Within DFT-PBEsol, ordered Hf0.5Zr0.5O2 in Pmmn is found to have an electron effective mass of 0.89 m_e.

Within DFT-PBEsol, Sc2O3 (scandium oxide) in R-3c (external pressure of 15 GPa) is found to have a lattice constant a of 5.231 Å, a lattice constant c of 13.64 Å, a density of 4.251 g/cm³, a mean distance to the nearest neighbour of 2.013 Å and a mean distance from the Sc site to its 6 nearest neighbours of 2.076 Å. In experiments on Sc2O3 (cubic, Ia-3) at ambient pressure, the density is 3860 kg/m³.

Ta2NbTi2C5 in R3m (-1% uniaxial strain parallel to [1-100]) was studied in PET-OMat-S (machine-learned potential), where its energy relative to the unstrained cell equals 1.425 meV/atom and its uniaxial stress, positive in tension equals -4.224 GPa.

Within DFT-PBEsol, ordered Sc0.5In0.5N in R-3m is found to have a hole mass (harmonic mean over directions) of 0.402 m_e, a shear modulus (Hill average) of 110.2 GPa, a Young's modulus (Hill average) of 278.5 GPa, an elastic constant C11 of 384.6 GPa and an elastic constant C12 of 114.1 GPa.

Within DFT-PBE, B6AlSb7 in Cm is found to have a volume of 19.9 Å³/atom.

Ta2Si3C3Sn2 in R3m was studied in rev-vdW-DF2, where its volume equals 15.3 Å³/atom.

CoPt3Ge2Si2 in Pm was studied in SCAN, where its computed band gap equals 0.00 eV.

Within DFT (LDA), Co2RuV3Si3 in Imm2 ((001) in-plane biaxial strain of +2.4%) is found to have a density of states within about 0.2 eV of the Fermi level of 0.567 states/eV per atom.

A sheet of ZrSeTe was studied in DFT-PBEsol (remark: doubtful), where its ionization potential equals 5.58 eV.

Zn2Mn3Cr3C2 in P-4m2 was studied in r²SCAN+rVV10, where its magnetic moment equals 1.72 μB/atom.

chalcopyrite copper gallium diselenide (-1% uniaxial strain parallel to [110]) was studied in mBJ, where its computed smallest direct gap equals 1.060 eV. Experiment gives unstrained CuGaSe2 (I-42d) a band gap of 1.7 eV (experimental value quoted from Samanta).

Within PBE+U, K2Ti4Cr2O13 in C2/m is found to have a lattice constant a of 15.65 Å, a lattice constant b of 3.831 Å, a lattice constant c of 9.158 Å and a β of the conventional cell of 100.5 °.

Sn6SSe2Te3 in C2/m ((001) in-plane biaxial strain of +1%) was studied in DFT (LDA), where its energy relative to the unstrained cell equals 1.374 meV/atom and its mean in-plane stress, positive in tension equals 0.797 GPa.

NbTi3N4 in R-3m ((0001) in-plane biaxial strain of +4.5%) was studied in PET-OMat-S (machine-learned potential), where its energy relative to the unstrained cell equals 48.05 meV/atom and its mean in-plane stress, positive in tension equals 17.09 GPa.

Within optB86b-vdW, LuAlO3 (LuAP) in R32 is found to have an electron effective mass of 0.39 m_e.

CdZn2S3 in P3m1 (-1.6% biaxial strain in the (0001) plane) was studied in HSE06@PBE, where its computed smallest direct gap equals 2.461 eV.

CuPt-ordered Ga2AsSb in R3m (+1.5% uniaxial strain along [0001]) was studied in DFT (r2SCAN), where its volume equals 26.1 Å³/atom.

AlGaIn2N4 in Cm ((001) in-plane biaxial strain of +0.8%) was studied in PET-OMat-S (machine-learned potential), where its energy relative to the unstrained cell equals 1.348 meV/atom and its mean in-plane stress, positive in tension equals 2.021 GPa.

Within DFT-PBE, ordered Mg0.6Zn0.4O in R-3m is found to have a volume of 9.8 Å³/atom.

Within DFT-PBEsol, InCdCuO3 in P3m1 (external pressure of 5 GPa) is found to have a volume of 11.6 Å³/atom.

In2PtLi in Fm-3m was studied in BLYP, where its computed band gap equals 0.00 eV.

Within DFT-PBEsol, AlInS3 in P63/mmc (under uniaxial strain of +1% in the [11-20] direction, other dimensions fixed) is found to have an energy relative to the unstrained cell of 0.707 meV/atom and a uniaxial stress, positive in tension of 1.179 GPa.

Ti3Nb3Al2C4 in P3m1 was studied in DFT (r2SCAN), where its lattice constant a equals 3.108 Å, its lattice constant c equals 18.77 Å, its density equals 5.546 g/cm³ and its mean distance to the nearest neighbour equals 2.261 Å.

Ir3NdB2 in P6/mmm (+1.2% uniaxial strain parallel to [11-20]) was studied in DFT-PBEsol, where its volume equals 13.4 Å³/atom.

Within DFT (LDA), TiSiC2 in P-4m2 is found to have an electron effective mass of 0.49 m_e.

Within HSE06@PBE, GeF2 (germanium difluoride) in P212121 is found to have a computed band gap of 5.09 eV.

MnP-type nickel germanide was studied in DFT-PBEsol, where its longest distance from Ge to its first shell of neighbours equals 2.488 Å.

Zr2LaKO6 in I-42m was studied in DFT (LDA), where its computed band gap equals 3.63 eV.

Within BLYP, TlMn2V in Fm-3m (lattice fixed to that of VMn2Al) (remark: doubtful) is found to have a magnetic moment of 0.47 μB/atom.

Within DFT-PBEsol, ordered Sn0.5Si0.5O2 in P21 is found to have a volume of 18.0 Å³/atom.

PtPdTe2 in P-3m1 (external pressure of 2 GPa) was studied in DFT-PBEsol, where its change in volume equals -1.585 %.

Within hybrid DFT (HSE06), Ga3AlAs4 in R3m is found to have a computed band gap of 1.59 eV. Measurements on Ga0.75Al0.25As (alloy, F-43m) find a band gap of 1.81 eV (film, 300 K, direct, reflectivity).